{"formula": "half-Heusler TiFeSb", "xc": "r²SCAN", "mass per unit volume [g/cm3]": 6.94, "energy relative to competing phases [meV per atom]": 22, "energy of cohesion [eV per atom]": 4.32, "D(EF) [per eV per atom]": 0.40}
{"formula": "CsSc2Cl7", "sg": "P21/m", "xc": "HSE", "calculated band gap Eg [eV]": 4.7}
{"formula": "Sc5Ru3", "sg": "P63/mcm", "xc": "GGA-PBEsol", "mass per unit volume [g/cm3]": 6.00, "energy relative to competing phases [meV per atom]": 72, "D(EF) [per eV per atom]": 0.72}
{"formula": "Cd1 Cu2 Ge1 Se3 Te1", "sg": "#8", "xc": "r²SCAN+rVV10", "V/N [Å3/atom]": 24}
{"formula": "HfSi2", "sg": "P6422", "xc": "r²SCAN", "V/N [Å3/atom]": 16, "experimental value": "HfSi2 (Cmcm): volume = 16.23 Å³/atom (diffraction)"}
{"formula": "orthorhombic SrRuO₃", "xc": "r²SCAN", "mass per unit volume [g/cm3]": 6.48, "energy relative to competing phases [meV per atom]": -19, "energy of cohesion [eV per atom]": 5.36, "D(EF) [per eV per atom]": 0.24, "experimental value": "density = 6.484 g/cm³ (orthorhombic)"}
{"formula": "Zn5Se4S", "sg": "R3m", "xc": "HSE", "calculated lowest direct bandgap [eV]": 2.46, "experimental value": "ZnS0.2Se0.8 (P63mc): band gap = 2.84 eV (nanostructure, UV-vis absorption edge)"}
{"formula": "strontium iridium oxide (Sr₂IrO₅)", "sg": "#33", "xc": "HSE", "calculated lowest direct bandgap [eV]": 2.13}
{"formula": "Ni2AlO4", "sg": "Fd-3m", "case": "(100) surface", "xc": "r²SCAN", "electron work function [eV]": 5.6}
{"formula": "CaPb intermetallic", "sg": "#123", "xc": "r²SCAN+rVV10", "V/N [Å3/atom]": 29}
{"formula": "cubic Ca₃AsN", "xc": "HSE", "calculated band gap Eg [eV]": 1.5}
{"formula": "Cr4 Ge1 Se8", "sg": "#216", "xc": "r²SCAN", "V/N [Å3/atom]": 22}